In8P7As in Fmm2, -1% biaxial strain in the (001) plane | DFT (PBEsol) | mean atomic volume 25.5 A^3/atom
InLiH2F2 in R3m, #160, under 8 GPa | HSE06@PBE | calculated energy gap 3.23 eV
Mg3Sn5O8 in P4mm, #99 | PBEsol+D3 (remark: doubtful: it includes the strain energy of another functional's geometry) | enthalpy of formation -1.79 eV per atom
Ba3PbHf2O9 in P4/mmm, #123 | DFT (PBEsol) | hole effective mass (harmonic mean over directions) 0.642 mₑ | G_Hill 91.31 GPa | modulus of elasticity (Hill average) 228.2 GPa | elastic constant C11 302.7 GPa | elastic constant C12 77.41 GPa
tetragonal barium titanate in P4mm, #99, under uniaxial strain of +1.6% in the [001] direction, other dimensions fixed | DFT (PBE) | calculated energy gap 1.76 eV [measured: unstrained BaTiO3 (tetragonal, P4mm): band gap = 3.3 eV]
NaMgAs in P4/nmm, +2.4% biaxial strain in the (001) plane | DFT (PBE) | strain perpendicular to the (001) plane -1.519 %
pyrophanite (manganese titanate) in R-3, #148 | HSEsol (remark: not the ground state) | total magnetic moment per atom 1.00 Bohr magnetons per atom
MgMnBr4, freestanding sheet | DFT (PBE) | highest spin magnetic moment among all atomic sites 4.352 Bohr magnetons
Pb3Zr2SnO9 in Amm2, #38 | PBE+U | electron effective mass m* 0.39 mₑ
GaAlN2 in R3m, #160 | GW (G0W0 from PBE) | calculated energy gap 4.08 eV
lithium hexafluoroaurate in R-3, #148 | r2SCAN meta-GGA | mean atomic volume 12.1 A^3/atom
Cu5FBr4 in I4/mmm, #139, under 9 GPa | GFN1-xTB (tight binding) | calculated min. direct gap 1.058 eV
PbZnTe2 in R-3m, at 2 GPa | r2SCAN meta-GGA | length of lattice vector a 4.239 Å | lattice constant c 21.39 Å | theoretical density 7.896 g/cm³ | mean nearest-neighbour distance 2.957 Å | smallest first-neighbour distance of zinc 2.879 Å | distance from Zn to its farthest first-shell neighbor 2.879 Å
GeSiO4 in C2, #5 | DFT (PBE) | smallest first-neighbour distance of germanium 1.754 Å | distance from Ge to its farthest first-shell neighbor 1.759 Å
cubic perovskite lead metastannate in Pm-3m, #221 | DFT (PBEsol) | calculated min. direct gap 1.945 eV [measured: PbSnO3 (Fd-3m): band gap = 2.8 eV (powder, UV-vis diffuse reflectance)]
BiSbSeTe2, freestanding sheet, uniaxial strain εxx = +1.5%, x ∥ shortest lattice vector | DFT (PBEsol) | electron effective mass m* 0.09 mₑ